HSE06 gives cubic Pd-Cu-In compound PdCuIn2 [Fm-3m] an elastic constant C44 of 50.87 GPa and a Poisson's ratio (Hill average) of 0.383.
HSE06 predicts that Ru2Ga3 [I4/mmm] (+1.5% uniaxial strain along [100]) has a density of states within about 0.2 eV of the Fermi level of 0.267 states/eV per atom, an energy relative to the unstrained cell of 2.322 meV/atom and a uniaxial stress, positive in tension of 3.561 GPa.
BLYP predicts that tetragonal ordered Mg0.5Hg0.5Te [P-4m2] (biaxial ε_∥ = +0.5%, (001) plane) has an energy relative to the unstrained cell of 0.159 meV/atom and a mean in-plane stress, positive in tension of 0.138 GPa.
PET-OMAD-S (machine-learned potential) predicts that hexagonal Ti-Ga compound Ti2Ga [P63/mmc] has a shear modulus (Hill average) of 58.39 GPa, a Young's modulus (Hill average) of 151.4 GPa, an elastic constant C11 of 205.7 GPa, an elastic constant C12 of 123.7 GPa, an elastic constant C13 of 54.30 GPa and an elastic constant C33 of 243.6 GPa.
In experiments on Ru2Ge3 (P-4c2), the volume is 14.76 Å³/atom (diffraction). r²SCAN predicts that tetragonal Ru2Ge3 (ruthenium germanide) [P-4c2] has a volume of 15.3 Å³/atom.
PET-MAD-S 1.6+D3(BJ) (machine-learned potential) predicts that orthorhombic BaAl2Se4 (barium aluminum selenide) [Cccm] has a mean lattice thermal conductivity at 300 K of 2.531 W/(m K) and a mean lattice thermal conductivity at 300 K with a single isotope of each element of 2.586 W/(m K).
r2SCAN+rVV10 gives orthorhombic Ca-Au-Ag compound CaAuAg [Imma] (at the lattice parameters of CaRhAg) a density of states within about 0.2 eV of the Fermi level of 0.532 states/eV per atom.
When unstrained Mg2V2O7 (P-1) is measured, the volume is 12.13 Å³/atom (diffraction). LDA predicts that Mg2V2O7 [C2/m] (-0.5% biaxial strain in the (100) plane) has a volume of 11.7 Å³/atom.
HSE06 gives orthorhombic CaMgCd2O4 (calcium magnesium cadmium oxide) [Cmmm] a mean distance from Cd to its 6 nearest neighbours of 2.312 Å.
PET-OMAD-S (machine-learned potential) predicts that trigonal VTiSiC3 [P3m1] (remark: without LO-TO splitting) has a highest zone-center phonon of 779 cm-1.
OFR2 gives LaZrGe [P4/nmm] a volume of 24.9 Å³/atom.
TM predicts that cubic CmNi2 [Fd-3m] has a calculated band gap of 0.00 eV.
SOGGA11 predicts that hexagonal Hf-Ag compound HfAg5 [P-62m] has a volume of 18.8 Å³/atom.
r2SCAN+SOC gives β-tungsten diphosphide (+2% equibiaxial strain in (001), other strain components zero) a density of states within about 0.2 eV of the Fermi level of 0.187 states/eV per atom, an energy relative to the unstrained cell of 17.26 meV/atom and a mean in-plane stress, positive in tension of 8.889 GPa.
AM05 gives Ge3Se4O2 [P1] (-1.2% biaxial strain in the (010) plane) a calculated smallest direct gap of 1.529 eV.
In experiments on CaAu2Si2 (I4/mmm), the volume is 18.70 Å³/atom (diffraction). r²SCAN predicts that tetragonal CaAu2Si2 (calcium gold silicide) [I4/mmm] has a volume of 18.8 Å³/atom.
GGA-PBEsol gives Y2Ge2O7 [C2/m] (+2% biaxial strain in the (001) plane) a calculated smallest direct gap of 3.889 eV.
r²SCAN predicts that monoclinic KNaAl2Po3Te [C2] has a volume of 33.0 Å³/atom.
MS-PBEl gives CoNiCuAl3 [P3m1] a density of states within about 0.2 eV of the Fermi level of 0.411 states/eV per atom.
r2SCAN+D3(BJ) predicts that monoclinic ZrS2Br2 [C2/m] (biaxial ε_∥ = +1%, (001) plane) has an energy relative to the unstrained cell of 1.406 meV/atom and a mean in-plane stress, positive in tension of 0.843 GPa.
r2SCAN+D3(BJ) predicts that rhombohedral RbLaO2 (rubidium lanthanum oxide) [R-3m] has a calculated smallest direct gap of 3.858 eV.
HISS gives Ba2Sn3O8 [C2/m] a volume of 15.9 Å³/atom.
r²SCAN gives monoclinic BaSrMgP2 (barium strontium magnesium phosphide) [Cm] a volume of 28.9 Å³/atom.
HSE06 predicts that tetragonal Au3CuCl4 (gold copper chloride) [I-42m] has an electron effective mass of 0.23 m_e.
GGA-PBEsol gives cubic Au3TaTe4 (gold tantalum telluride) [P-43m] an elastic constant C44 of 15.85 GPa, a Poisson's ratio (Hill average) of 0.263, a longitudinal speed of sound in a polycrystal of 2.426 km/s, a transverse speed of sound in a polycrystal of 1.376 km/s and an elastic Debye temperature of 146.9 K.
MACE-MPA-0 (machine-learned potential) predicts that La4Ni4As2SbP [Imm2] has an elastic Debye temperature of 288.0 K.
r²SCAN predicts that CdZn4S4Se [Imm2] has a volume of 21.3 Å³/atom.
r²SCAN gives NbPt2 [Immm] (+1.5% shear strain between [100] and [001]) a lowest optical phonon at the zone centre (negative if imaginary) of 104.6 cm⁻¹.
PBEsol+D3(BJ) gives orthorhombic Cs2Rb2TeHI [Imm2] a volume of 39.4 Å³/atom.
HSE06 gives orthorhombic germanous oxide [Pmn21] a calculated band gap of 1.98 eV.
WC gives orthorhombic Rh-Sn-Pb compound Rh2Sn3Pb [Fmm2] (pressure: 3 GPa) a density of states within about 0.2 eV of the Fermi level of 0.415 states/eV per atom.
r²SCAN predicts that Ca2WSe5 [C2] has a hole mass (harmonic mean over directions) of 1.104 m_e.